compound, space group, case, theory, volume [A^3/atom], experiment
rhombohedral lutetium(III) bromide, "R3̄, no. 148", -, HSE06+D3, 31.8, -
Zr3MoSb2, P-4m2, -, PBEsol, 20.7, -
monoclinic HfS₅Sb₂, "C2/m, no. 12", -, r²SCAN+rVV10, 23.7, -
LiMnO2, Pmmn, -, r²SCAN+U, 9.2, volume 9.24 Å³/atom (diffraction)
KCuTiTe3, Cmcm, -, r²SCAN+rVV10, 27.3, -
CsRb2BiO4, Pmn21, -, r²SCAN+rVV10, 23.4, -
BaPtP, P213, -, r²SCAN, 23.6, -
monoclinic AsCdSb₈, "Cm, no. 8", spin-restricted, r²SCAN+rVV10, 29.1, -